Calculated properties

- Cr3W2V (No. 123): MACE-MPA-0 (machine-learned potential) mean atomic volume 13.5 Å3/atom
- PtMnSe4 (No. 10): r2SCAN+rVV10 mean atomic volume 21.2 Å3/atom
- Zn2AlGa2RuSc3 (No. 38): PBEsol mean atomic volume 17.0 Å3/atom
- Sn2PbCs2Te4 (No. 12): PBEsol mean atomic volume 38.5 Å3/atom
- Au4SiO4 (P42/n): r²SCAN mean atomic volume 14.8 Å3/atom
- AgLaCaTe3 (No. 63): MACE-MPA-0 (machine-learned potential) mean atomic volume 32.0 Å3/atom
- GaIn2Te3 (No. 139): PBEsol mean atomic volume 27.5 Å3/atom
- CoScP (No. 62): PBEsol mean atomic volume 13.2 Å3/atom
- ZnO (No. 108): rigid-ion Morse (force field) mean atomic volume 13.1 Å3/atom [experiment: ZnO (P63mc): volume = 11.90 Å³/atom (293 K, diffraction)]
- Zn2HgSTeSe (No. 8): Stillinger-Weber (force field) mean atomic volume 25.2 Å3/atom
- ZnCdSi2As4 (No. 82): HSE06 mean atomic volume 22.8 Å3/atom
- MgRuCoGe (F-43m): SevenNet-l3i5 (machine-learned potential) mean atomic volume 13.4 Å3/atom